Calculated properties

At the r2SCAN level, ordered AlP₀.₄As₀.₆ (space group Cm) shows a calculated VBM–CBM gap of 1.8 eV. At the r2SCAN level, the (110) sphalerite zinc telluride surface (slab thickness = 17.5 Å) shows a calculated VBM–CBM gap of 2.1 eV. When bulk ZnTe (F-43m) is measured, the band gap is 2.26 eV. At the PBEsol level, the (010) Ca1 Cd1 O8 S2 surface (space group Amm2) (slab thickness = 6.9 Å) shows an electron affinity of 3.8 eV. According to PBE, the (110) ordered NiGe₀.₅Si₀.₅ surface (space group Pmm2) (slab thickness = 6.8 Å) has a near-Fermi-level density of states (DOS, window half-width ≈ 0.2 eV) of 0.348 states/eV per atom. At the rev-vdW-DF2 level, MgSn3O4 (space group Pmm2) shows a formation energy from the elements of -1.7 eV atom⁻¹. According to r2SCAN, Bi substituting for Sn (Bi_Sn) in ordered Sn₀.₂₅Si₀.₇₅ (space group P2₁/m) (1-in-8 replacement) has a ΔE_sub of 0.9 eV. At the PBE level, ordered Sn₀.₅Ge₁.₅SiN₄ (space group Pm) shows an a-axis length of 8.042 Å, a lattice parameter b of 3.109 Å and a lattice parameter c of 8.153 Å. According to r2SCAN+rVV10, GaAl3B2As5P (space group Cm) has a reciprocal of the direction-averaged inverse hole effective mass of 0.257 m_0.